Calculated properties

Crystal  Symmetry  Theory  Result  expt.
VS  P63/mmc  r²SCAN  volume 15.7 A^3/atom  volume = 14.21 Å³/atom (diffraction)
LuTe (lutetium monotelluride)  No. 194  r2SCAN+rVV10, from the optical spectrum  plasma frequency of the Drude term 3.67 eV  -
Cu3Te12Zr5  No. 164  GGA-PBEsol  magnetic moment 0.00 μ_B/atom  -
F6HeHg2Sb  No. 2  r2SCAN+rVV10  calculated density 6.50 g cm⁻³; cohesion energy 2.77 eV/atom; electronic density of states at the Fermi level N(EF) 0.039 per eV per atom  -
half-Heusler YPdSb  F-43m  r2SCAN, Reuss's bound at 300 K  bulk modulus in the Reuss approximation at T = 300 K from the r2SCAN meta-GGA 91.8 GPa  -
Na2CO3 (soda ash)  No. 59  HSE  calculated band gap Eg 5.69 eV  -
HgTeO3 (mercury(II) tellurite)  No. 62  r²SCAN  ΔEf -0.81 eV/atom  HgTeO3 (phase not stated): formation enthalpy = -441.62 kJ/mol
LaZnSbO  P4/nmm  r2SCAN+rVV10  calculated density 6.73 g cm⁻³; cohesion energy 4.85 eV/atom  -
AlPdSi  No. 216  r²SCAN  magnetic moment 0.00 μ_B/atom  -
BiCa  No. 194  r²SCAN  calculated density 5.95 g cm⁻³; decomposition energy (negative if stable) -14 meV/atom; cohesion energy 3.12 eV/atom; electronic density of states at the Fermi level N(EF) 0.26 per eV per atom  -
MgBr2 (magnesium bromide)  No. 227  HSE  calculated lowest direct bandgap 5.63 eV  MgBr2 (P-3m1): band gap = 8.2 eV
CaNiZn2  Cmcm  r²SCAN  volume 17.9 A^3/atom  -